Calculated properties

sodium metaniobate (No. 38) by PBEsol -> calculated smallest direct gap 2.959 eV; vs lab value: NaNbO3 (Pbcm): smallest direct gap 4.45 eV (295 K, spectroscopic ellipsometry)